When Al₃GaBP₅ [#160] is calculated with SevenNet-l3i5 (machine-learned potential), the incompressibility is 79 GPa.

When TiTaWAl [Pmmm] is calculated with DFT-LDA, the D(E) averaged from about 0.2 eV below to about 0.2 eV above E_F is 0.817 states/eV per atom and the mean carrier speed at the Fermi energy is 3.432 10⁵ m/s.

When BaSr3Ag4Sb4 [C2/m] is calculated with r2SCAN meta-GGA, the lowest zone-centre optic mode frequency (negative when imaginary) is 45.87 cm-1.

We ran r2SCAN meta-GGA on germanium carbide [#166] (-1% (0001) biaxial strain) (remark: without LO-TO splitting) and found that its ω_max(Γ) is 940 cm-1.

We ran r2SCAN meta-GGA on MnRuNiAl [F-43m] and found that its elastic constant C12 is 141.7 GPa, its elastic constant C44 is 132.2 GPa, its maximum local spin moment is 3.485 μB, its Voigt-Reuss-Hill Poisson ratio ν_VRH is 0.268, its polycrystalline longitudinal elastic wave velocity v_l is 6.454 km/s and its transverse acoustic velocity v_T in polycrystalline form is 3.631 km/s.

We ran DFT (PBEsol) on NbTaMoC₃ [#99] and found that its D(E) averaged from about 0.4 eV below to about 0.4 eV above E_F is 0.440 states/eV per atom, its Voigt–Reuss–Hill shear modulus is 195.5 GPa, its Hill-averaged Young's modulus is 492.2 GPa, its elastic constant C11 is 601.5 GPa, its elastic constant C12 is 289.7 GPa and its elastic constant C13 is 129.0 GPa.

We ran HSE06 hybrid DFT on Cd₃Mg₂SeTe₄ [#160] (+1.6% (10-10) biaxial strain) and found that its lowest zone-centre optic mode frequency (negative when imaginary) is 23.17 cm-1.

When TaNa₃SSe₃ [#160] is calculated with DFT-LDA (remark: doubtful), the m_h* (harmonic average over directions) is 3.696 m₀.

When FeMn₂V₃ [#123] is calculated with MACE-MPA-0 (machine-learned potential), the formation energy is -0.27 eV atom⁻¹.

When Zr4AsC2S [P-6m2] (on the lattice of Zr4AsN2S) is calculated with DFT (PBEsol), the room-temperature resistivity is 27.4 uOhm cm.

When ZnIrLaCa [#38] is calculated with PET-MAD-S 1.6 (machine-learned potential), the Voigt–Reuss–Hill shear modulus is 25.69 GPa, the Hill-averaged Young's modulus is 67.14 GPa, the Voigt-Reuss-Hill Poisson ratio ν_VRH is 0.307, the polycrystalline longitudinal elastic wave velocity v_l is 3.517 km/s, the transverse acoustic velocity v_T in polycrystalline form is 1.857 km/s and the elastic Debye temperature θ_D is 213.3 K.

When Sr₂LiNS [#123] is calculated with DFT (PBEsol) (remark: without LO-TO splitting), the ω_max(Γ) is 601 cm-1.

When Y4AlGaSi4 [C2/m] is calculated with DFT (PBEsol), the polycrystalline longitudinal elastic wave velocity v_l is 6.025 km/s, the transverse acoustic velocity v_T in polycrystalline form is 3.555 km/s and the elastic Debye temperature θ_D is 433.1 K.

When WTiS₂Se₂ [#164] (at p = 6 GPa) is calculated with rVV10, the lowest zone-centre optic mode frequency (negative when imaginary) is 47.62 cm-1.

We ran AM05 on Ru₅Si [#10] and found that its D(E) averaged from about 0.4 eV below to about 0.4 eV above E_F is 1.043 states/eV per atom.

When ZnPd₃ [#47] (with the lattice vectors of Rh₃Zn) is calculated with vdW-DF-cx, the mean carrier speed at the Fermi energy is 3.613 10⁵ m/s.

When Al₂CuLiSe₄ [#121] is calculated with DFT (PBEsol), the lowest zone-centre optic mode frequency (negative when imaginary) is 73.24 cm-1, the mean electronic dielectric constant ε_∞ is 6.510 and the mean long-wavelength refractive index is 2.551.

When PbGeO₄ [#30] (with the lattice vectors of SnGeO₄) is calculated with N12-SX, the calculated E_g^dir is 2.718 eV.

We ran r2SCAN meta-GGA on PtAg4Sn [C2/m] and found that its mass density is 11.66 g/cm^3, its mean nearest-neighbour distance is 2.755 Å, its lattice constant a is 9.347 Å, its b-axis lattice constant is 4.348 Å, its length of lattice vector c is 5.561 Å and its conventional unit-cell parameter β is 110.0 deg.

When In₂BP₃ [#119] is calculated with SOGGA (remark: doubtful: the gap is so narrow that the bands may be crossed or inverted), the calculated E_g is 0.11 eV.

When KHI₂ [#140] (-1.5% (001) biaxial strain) is calculated with HSE06 hybrid DFT, the lowest zone-centre optic mode frequency (negative when imaginary) is 24.50 cm-1.

We ran r2SCAN meta-GGA on MoLa₆O₁₂ [#148] and found that its calculated E_g^dir is 2.793 eV.

When Zn₂CdTe₃ [#9] (-1.5% (001) biaxial strain) is calculated with r2SCAN meta-GGA, the lattice constant a is 7.545 Å, the b-axis lattice constant is 13.10 Å, the length of lattice vector c is 7.700 Å, the mass density is 5.770 g/cm^3, the mean nearest-neighbour distance is 2.656 Å and the shortest Te nearest-neighbour distance is 2.620 Å.

When Cr₂La₂O₃Se₂ [#139] is calculated with PBEsol+U (remark: not the ground state), the maximum local spin moment is 3.780 μB.

As measured, CdTe (F-43m) at ambient pressure has a volume of 34.01 Å³/atom (diffraction). When zinc-blende cadmium(II) telluride (at p = 3 GPa) is calculated with Stillinger-Weber (force field), the average volume per atom is 31.4 A^3/atom.

We ran HSE06 hybrid DFT on L21 Zn₂AgAu and found that its calculated E_g is 0.00 eV.

We ran DFT (PBEsol) on MoNbZrN₃ [#164] and found that its formation energy is -1.15 eV atom⁻¹.

We ran DFT (PBEsol) on BeSO4 [I-4] (at 3 GPa) (remark: without LO-TO splitting) and found that its ω_max(Γ) is 1121 cm-1.

We ran r2SCAN meta-GGA on Sn₃Cu₂La [#191] (remark: doubtful) and found that its D(E) averaged from about 0.2 eV below to about 0.2 eV above E_F is 0.416 states/eV per atom.

We ran r2SCAN meta-GGA on InYNa₂O₄ [#10] (with the lattice vectors of Na₂YBiO₄) and found that its lowest zone-centre optic mode frequency (negative when imaginary) is 94.83 cm-1, its mean electronic dielectric constant ε_∞ is 3.602 and its mean long-wavelength refractive index is 1.898.

When Ta3RuN4 [P-6m2] is calculated with PET-MAD-S 1.6 (machine-learned potential), the formation energy is -0.79 eV atom⁻¹.

When GaAuSr₄ [#123] is calculated with DFT (PBEsol), the basal-plane resistivity scaling figure of merit (ρ_0λ) is 18.80 10⁻¹⁶ Ω m², the ρλ along the c-axis is 21.06 10⁻¹⁶ Ω m², the Voigt-Reuss-Hill Poisson ratio ν_VRH is 0.255, the polycrystalline longitudinal elastic wave velocity v_l is 2.866 km/s, the transverse acoustic velocity v_T in polycrystalline form is 1.645 km/s and the elastic Debye temperature θ_D is 166.3 K.